Computed values

## Ge2Mn3Sn (No. 191)
LDA (VWN) results
computed band gap E_g: 0.00 eV

## Hf2SSnTe5 (No. 8)
r²SCAN+D3(BJ) results
computed band gap E_g: 0.00 eV

## ordered Pb2CdS1.5Se1.5 (No. 12)
M06-HF results
computed band gap E_g: 5.62 eV

## In2S2Te (No. 109)
HSE06 results
computed band gap E_g: 2.48 eV

## Ag2GaS4Y (No. 82)
HSE06 results
computed band gap E_g: 2.77 eV

## ordered CdSn0.5Si0.5Bi2 (No. 121)
LDA results
computed band gap E_g: 0.00 eV

## Mo4Se3 (No. 166), lattice fixed to that of Bi4Se3
optB86b-vdW results
computed band gap E_g: 0.00 eV

## AgGa2Mo (No. 123)
HSE06 results
computed band gap E_g: 0.00 eV

## Hf3S5Te (P3m1)
revTPSS results
computed band gap E_g: 0.00 eV

## orthorhombic MgN2Si (No. 33), +2.4% [100] uniaxial strain
M05 results
computed band gap E_g: 6.84 eV
experiment: unstrained MgN2Si (wurtzite-type superstructure, orthorhombic, Pna21): band gap = 5.6 eV (powder, X-ray absorption and emission spectroscopy)

## LaSn2 (No. 141)
LDA results
computed band gap E_g: 0.00 eV

## Ca4AsSeSCl (I-4m2), -1% uniaxial strain along [100]
HSE06 results
computed band gap E_g: 2.24 eV